Simulation summary

r²SCAN gives monoclinic Ga$_5$Rh$_6$Sc (C2/m, No. 12) a cell length a of 4.284 Å, a b of 12.83 Å and a c-axis length of 6.082 Å.

When BiGaO3 (Pcca) is measured, a = 5.416, b = 5.133, c = 9.937 Å (time-of-flight neutron powder diffraction, on the paper's own axes). HSE06 predicts that pyroxene-type BiGaO$_3$ has a cell length a of 5.440 Å, a b of 5.124 Å, a c-axis length of 10.06 Å, a crystallographic density D$_x$ of 7.739 g/cm³, an average nearest-neighbor distance ⟨d$_{NN}$⟩ of 1.916 Å and a minimum atomic pair distance r$_{min}$ of 1.853 Å.

r²SCAN gives $\mathrm{Co_{Rh}}$ in rhombohedral BiMg$_2$O$_6$Rh (R3, No. 146) (1 in 4) a cell length a of 5.239 Å, a c-axis length of 14.01 Å, an average of the 6 shortest interatomic distances from the doping site of 1.954 Å and a ΔV$_{atom}$/V$_{atom}$ of -1.425 %.

HSE06 predicts that orthorhombic F$_3$HMgRb$_2$ (Immm, No. 71) has a cell length a of 4.096 Å, a b of 4.090 Å, a c-axis length of 13.91 Å, a crystallographic density D$_x$ of 3.611 g/cm³, an average nearest-neighbor distance ⟨d$_{NN}$⟩ of 2.268 Å and a minimum atomic pair distance r$_{min}$ of 1.997 Å.